Simulation summary

| formula | space group | system | theory | remark | result | observed |
|---|---|---|---|---|---|---|
| wurtzite-stannite MgCu2SiS4 | - | Sb_Mg defect, 1 in 4 | HSE06 hybrid DFT | - | computed largest energy gap near the Fermi level 1.200 eV; computed occupied-unoccupied gap 1.200 eV; total magnetic moment per cell 1 Bohr magnetons; largest atomic spin magnetic moment 0.342 Bohr magnetons | undoped MgCu2SiS4 (Pmn21): band gap 3.2 eV (powder, UV/Vis/NIR diffuse reflectance) |
| Sr2H2BrI | P4mm | Te_I defect, 1 in 8 | r2SCAN meta-GGA | doubtful | largest atomic spin magnetic moment 0.594 Bohr magnetons | - |
| Sc2RhGa3 | P63/mmc | (10-10) surface, 9.1 Å film | HSE06 hybrid DFT | - | computed band-gap energy 0.00 eV | - |
| NbRhNi | Amm2 | Ti_Nb defect (next to 2 Nb, 4 Ni and 6 Rh), 25% Ti | optPBE-vdW | - | electronic density of states near the Fermi level (within about 0.4 eV) 0.742 states/eV per atom | - |
| Ca2CdSb2 | Pnma | (010) surface, 4.6 Å film | r2SCAN meta-GGA | - | computed band-gap energy 1.03 eV | - |
| InAl2N2As | Cm | S_N defect (site 1 of 4), 1 in 12 | r2SCAN meta-GGA | doubtful | substitutional energy -0.17 eV | - |
| CoIn2 | I4/mcm | (101) surface, 4.2 Å film | MACE-MPA-0 (machine-learned potential) | doubtful: the cells may differ in a second way, such as a distortion that only some of them made, so their differences needn't come from the stated change | surface energy γ 0.83 J/m2 | - |
| MnFe2Co3 | Cmmm | - | PET-OMat-S (machine-learned potential) | - | ΔHf 0.02 eV/atom | - |
| AuCuAl | Ama2 | neutral Va_Al defect, 36-atom cell | r2SCAN meta-GGA | - | mean radial shift ⟨Δr⟩ of the defect's first neighbours (negative if inward) -0.035 Å; maximum atomic displacement in the host lattice 0.099 Å | - |
| Ca3MgCuSe5 | Imm2 | - | r2SCAN meta-GGA | - | ΔHf -1.57 eV/atom | - |
| stannite Cu2ZnGeSe4 | - | Cr_Ge defect, 1 in 4 | r2SCAN meta-GGA | - | a 5.585 Å; c-axis length 11.12 Å; mean distance between the dopant and its 4 nearest neighbours 2.385 Å; volumetric strain based on volume per atom -0.395 % | - |
| RbMgIrCl6 | P312 | (11-20) surface, 6.3 Å film | SevenNet-l3i5 (machine-learned potential) | - | surface energy γ 0.24 J/m2 | - |
| Mg6Pt2Ag | P-3m1 | (10-10) surface, 15.9 Å film | WC | doubtful: it includes the strain energy of another functional's geometry | surface energy γ 1.25 J/m2 | - |
| GeBi4Te7 | P-3m1 | Y_Bi defect (site 2 of 2), 1 in 16 | HSE06 hybrid DFT | - | computed largest energy gap near the Fermi level 1.113 eV; computed occupied-unoccupied gap 1.113 eV | undoped GeBi4Te7 (P-3m1): band gap 0.21 eV (electrical resistivity) |
| FeAl3Si2 | I4cm | neutral Va_Al defect (9-fold site), 24-atom cell, from the pure elements | r2SCAN meta-GGA | - | energy of formation 1.20 eV | - |
| Ta2IrNi8 | C2/m | - | HSE06 hybrid DFT | - | V/N 12.0 Å^3/atom | - |
| InVO4-I | - | Al_In defect (site 1 of 2), 1 in 4 | HSE06 hybrid DFT | - | computed largest energy gap near the Fermi level 4.605 eV; computed occupied-unoccupied gap 4.605 eV | - |
| CaGaSn | P6_3/mmc | neutral Va_Ga defect, 36-atom cell | r2SCAN meta-GGA | - | electronic density of states near the Fermi level (within about 0.4 eV) 0.196 states/eV per atom | - |
| CmPd3 | - | (111)-oriented slab, about 7 Å thick, with Pb for the outermost Cm | HSE06 hybrid DFT | doubtful | work function Φ 4.36 eV | - |
| SrCoSeO6 | P312 | - | DFT (PBEsol) | - | total magnetic moment per atom 0.11 μB per atom | - |
| Hf2ZrIn4 | P4/mbm | - | PET-MAD-S 1.6 (machine-learned potential) | - | arithmetic mean of the Voigt and Reuss shear moduli 45.15 GPa; Young's modulus (Voigt–Reuss–Hill average) 114.5 GPa; c11 161.2 GPa; c12 33.48 GPa; c13 49.40 GPa; c33 156.2 GPa | - |
| RuFeIr3 | - | (001) film, about 10 Å thick (on the ordered crystal's own axes), with Pd for the outermost Ir | DFT (PBEsol) | - | electronic density of states near the Fermi level (within about 0.2 eV) 1.252 states/eV per atom; DOS spin polarization near EF 7.98 %; largest atomic spin magnetic moment 2.025 Bohr magnetons | - |
| NdAl2Ge2 | P-3m1 | - | TM | - | electronic density of states near the Fermi level (within about 0.2 eV) 0.660 states/eV per atom; DOS spin polarization near EF 64.27 %; largest atomic spin magnetic moment 3.125 Bohr magnetons | - |
| ordered Sn0.5Ge0.5In2Se4 | R3m | neutral Sn_In defect (6-fold site), 28-atom cell, from the pure elements | DFT (PBEsol) | - | energy of formation 0.31 eV | - |
| Hf4V3Fe3W2 | R-3m | - | DFT (PBEsol) | - | electronic density of states near the Fermi level (within about 0.4 eV) 1.164 states/eV per atom; DOS spin polarization near EF -5.90 %; largest atomic spin magnetic moment 0.960 Bohr magnetons | - |
| Cu3AgZn2Si2Te8 | C2 | - | DFT (PBEsol) | - | density ρ 5.839 g/cm^3; average nearest-neighbor distance 2.558 Å; a 8.468 Å; length of lattice vector b 11.93 Å; c-axis length 8.483 Å; conventional unit-cell parameter β 90.00 ° | - |
| TlInSe | - | (100)-oriented slab, about 11 Å thick (on the ordered crystal's own axes) | r2SCAN meta-GGA | doubtful: the gap is so narrow that the bands may be crossed or inverted | computed lowest direct band-gap energy E_dir 0.568 eV | - |
| ordered Hg0.5Zn0.5Se0.5Te0.5 | P1 | neutral Va_Zn defect (next to 2 Se and 2 Te), 32-atom cell | HSE06 hybrid DFT | doubtful: the run may have ended in a false, metastable or unconverged electronic or spin state | computed largest energy gap near the Fermi level 0.833 eV; computed occupied-unoccupied gap 0.000 eV | - |
| LaPdZn2Si | Imm2 | (100) surface, 8.5 Å film | DFT (PBEsol) | - | surface energy γ 1.23 J/m2 | - |
| PdNi2Sn4 | C2/m | (001) surface, 5.1 Å film | HSE06 hybrid DFT | doubtful | electronic density of states near the Fermi level (within about 0.2 eV) 0.439 states/eV per atom | - |
| Y4AsP2Se | P2/m | S_Se defect, 1 in 4 | rev-vdW-DF2 | - | electronic density of states near the Fermi level (within about 0.4 eV) 0.228 states/eV per atom | - |
| RuRhNi2Al4 | P4/mmm | Ag substituting for Ru, 1 in 4 | DFT (PBEsol) | - | substitutional energy 1.60 eV | - |